First-principles data

When monoclinic AlGaInSb3 (Cc) is calculated with DFT-PBEsol, the electron effective mass is 0.02 electron masses.
We ran GFN1-xTB (tight binding) on GeSi3 (R3m) and found that its volume is 23 Å³ per atom.
When trigonal SnSSe (P3m1) (P3m1 site ordering, fraction of unlike pairs = 20%) is calculated with DFT-r2SCAN (remark: doubtful: it includes the strain energy of another functional's geometry), the formation energy is -0.4 eV per atom.
We ran DFT-PBE on hexagonal NbHfN2 (P-6m2) and found that its density of states within about 0.2 eV of the Fermi level is 0.349 states/eV per atom, its mean Fermi velocity is 4.533 10⁵ m/s, its shear modulus (Hill average) is 161.8 GPa, its Young's modulus (Hill average) is 407.4 GPa, its elastic constant C11 is 524.7 GPa and its elastic constant C12 is 174.8 GPa.
When hexagonal graphite (C) is calculated with DFT (LDA) (remark: without LO-TO splitting), the highest zone-center phonon is 1610 cm⁻¹. Experimentally, it has a highest zone-centre phonon of 1588 cm⁻¹ (hexagonal graphite, 298 K, E1u mode, infrared-active, infrared reflectance).
We ran DFT-PBE on monoclinic Ge3Sn8C3 (Cm) and found that its calculated band gap is 0.0 eV.
When BiRuO3 (P4mm) (at 10 GPa) is calculated with rev-vdW-DF2, the density of states within about 0.2 eV of the Fermi level is 0.535 states/eV per atom.
When tetragonal NbHfPb2O6 (P4/mmm) (+2.4% biaxial (110) strain at constant perpendicular cell length) is calculated with DFT-PBEsol, the mean distance to the nearest neighbour is 2.218 Å, the shortest distance from Hf to its first shell of neighbours is 2.075 Å and the longest distance from Hf to its first shell of neighbours is 2.117 Å.
We ran DFT-r2SCAN on orthorhombic CrCdNa2F7 (Ima2) and found that its largest spin moment on one atom is 2.870 μB.
We ran DFT-r2SCAN on FeB-type TiSi (+2.4% (001) biaxial strain) and found that its lattice constant a is 6.666 Å, its lattice constant b is 3.720 Å, its lattice constant c is 4.933 Å, its density is 4.123 g/cm³, its mean distance to the nearest neighbour is 2.492 Å and its shortest distance from Ti to its first shell of neighbours is 2.564 Å. In experiments on TiSi (Pnma), a = 6.55, b = 3.64, c = 4.99 Å (published cell of synthetic TiSi, on the paper's own axes). In experiments on unstrained TiSi (Pnma), the density is 4.21 g/cm³ (X-ray).
When tetragonal Ni2NCl (P-4m2) is calculated with DFT-PBEsol, the density is 5.574 g/cm³, the mean distance to the nearest neighbour is 1.959 Å, the lattice constant a is 2.924 Å, the lattice constant c is 5.813 Å and the mean distance from the Ni site to its 2 nearest neighbours is 1.844 Å.
We ran DFT-PBE on a two-dimensional (2D) nanosheet of PbO (biaxial in-plane strain ε = +1.5%) and found that its ionization energy is 4.4 eV.
We ran GFN1-xTB (tight binding) on rhombohedral ordered Ge0.125Si0.875 (R3m) (-3% (0001) biaxial strain) and found that its energy relative to the unstrained cell is 23.59 meV/atom and its mean in-plane stress, positive in tension is -5.904 GPa.
We ran rev-vdW-DF2 on orthorhombic Ge2NF (Pmn2_1) and found that its electron effective mass is 0.25 electron masses.
When tetragonal ordered Hf0.25Zr0.5Ti0.25O2 (P-4m2) is calculated with MACE-MPA-0 (machine-learned potential), the volume is 11 Å³ per atom.
We ran DFT-PBE on CoNiGeSi (P21) and found that its density of states within about 0.2 eV of the Fermi level is 0.445 states/eV per atom.
We ran DFT-PBEsol on rhombohedral HfLi8O6 (R-3) (-2.4% (11-20) biaxial strain) and found that its lattice constant c is 14.98 Å, its density is 4.307 g/cm³, its mean distance to the nearest neighbour is 1.905 Å, its shortest distance from O to its first shell of neighbours is 1.838 Å, its longest distance from O to its first shell of neighbours is 2.481 Å and its strain normal to the (11-20) plane is 1.746 %.
When chalcopyrite-type SnZnSb2 (+1.6% strain along [001], no Poisson relaxation) is calculated with DFT-PBEsol, the mean distance to the nearest neighbour is 2.691 Å, the shortest distance from Zn to its first shell of neighbours is 2.641 Å and the longest distance from Zn to its first shell of neighbours is 2.641 Å.
When orthorhombic Ni2FeMnP2 (Pmn2_1) (under uniaxial strain of +2% in the [100] direction) is calculated with DFT-r2SCAN, the density of states within about 0.4 eV of the Fermi level is 0.640 states/eV per atom, the spin polarisation near the Fermi level is -20.43 % and the largest spin moment on one atom is 2.964 μB.
When orthorhombic ordered W0.75Mo0.25Se2 (Pmm2) (+3% (010) biaxial strain) is calculated with optB88-vdW, the electron effective mass is 0.62 electron masses.
When trigonal Ge2Ga2Te5 (P-3m1) is calculated with DFT-r2SCAN (remark: doubtful: it includes the strain energy of another functional's geometry), the formation energy is -0.1 eV per atom.
When Si2GeO6 (C222) (+2% biaxial strain in the (001) plane, other dimensions held) is calculated with DFT (LDA), the electron effective mass is 0.53 electron masses.
We ran DFT-PBEsol on tetragonal PtMo (P4/mmm) (remark: without LO-TO splitting) and found that its highest zone-center phonon is 189 cm⁻¹.
We ran DFT-HSE06 on Sr2PbHfO6 (P4/mmm) and found that its calculated band gap is 1.9 eV.